First-principles data

Compound & Space group & System & experiment & Method & Volume [Å³/atom] \\
\hline
tetragonal GaZn7Ba2 & P-4m2, no. 115 & - & - & PET-OMat-S (machine-learned potential) & 22.8 \\
orthorhombic ordered PbS0.5Te0.5 & Cmmm, no. 65 & - & - & PET-OMat-S (machine-learned potential) & 31.1 \\
rhombohedral MoCdF6 & R-3, no. 148 & +0.8% biaxial strain in the (0001) plane & - & r²SCAN & 14.9 \\
triclinic C10H6Cl2N2O4 & P-1, no. 2 & - & volume = 12.18 Å³/atom (230 K, diffraction) & HSE06+D3(BJ) & 11.9 \\
perovskite ZnKF3 & - & -1.2% biaxial strain in the (110) plane & unstrained ZnKF3 (Pm-3m): volume = 13.29 Å³/atom (diffraction) & WC & 13.1 \\
Mg4La2PtAg & Amm2 & - & - & PET-OMAD-S (machine-learned potential) & 23.7 \\
monoclinic VZrSi2O7 & C2, no. 5 & no spin & - & r²SCAN & 11.4 \\
orthorhombic Nb2Sr2O7 & Cmc21, no. 36 & -4.5% biaxial strain in the (001) plane & unstrained Nb2Sr2O7 (Cmc21): volume = 13.58 Å³/atom (diffraction) & r²SCAN & 13.4 \\
rhombohedral Ti5C3P2 & R-3m, no. 166 & - & - & GGA-PBEsol & 11.8 \\
C7H9NO2S & P1 & at 2 GPa & C7H9NO2S (P1) at ambient pressure: volume = 10.14 Å³/atom (295 K, diffraction) & SevenNet-0+D3(BJ) (machine-learned potential) & 8.3 \\
MgAlAsSe & R3m & - & - & GGA-PBEsol & 24.4 \\
rhombohedral ZnCu2AuSc4 & R-3m, no. 166 & - & - & GGA-PBEsol & 17.5 \\
trigonal BiSn2Ag6Ni3 & P3m1, no. 156 & - & - & r²SCAN & 17.6 \\
rhombohedral Si3NbC2N2 & R3m, no. 160 & - & - & GGA-PBEsol & 9.0 \\
rhombohedral CuLaGeI & R-3m, no. 166 & - & - & rev-vdW-DF2 & 27.6 \\
trigonal CuCoRhIr & P3m1, no. 156 & - & - & GGA-PBEsol & 12.7 \\